According to PET-OMAD-S (machine-learned potential), Sn₂CSi [No. 160] has a volume of 20.8 Å³ per atom. According to LAK, body-centered cubic Au has a volume of 19.3 Å³ per atom. Measurements on Au (Fm-3m) find a volume of 16.96 Å³/atom (diffraction). At the DFT-r2SCAN level, MgMn4S6 [R-3] shows a volume of 17.6 Å³ per atom. At the DFT-PBEsol level, W₂MoSi₆ [No. 12] ((010)-plane biaxial strain: +1%) shows a volume of 13.5 Å³ per atom. At the PET-OMat-S (machine-learned potential) level, Y₂PtPdBi₂ [No. 160] shows a volume of 25.5 Å³ per atom. At the r²SCAN+rVV10 level, SnSi₅ [No. 11] shows a volume of 22.1 Å³ per atom. According to DFT-PBEsol, AgInTe₂ [No. 115] has a volume of 33.0 Å³ per atom. Experiment gives AgInTe2 (I-42d) a volume of 33.02 Å³/atom (diffraction). At the DFT-r2SCAN level, GaInBN₃ [No. 156] shows a volume of 10.9 Å³ per atom.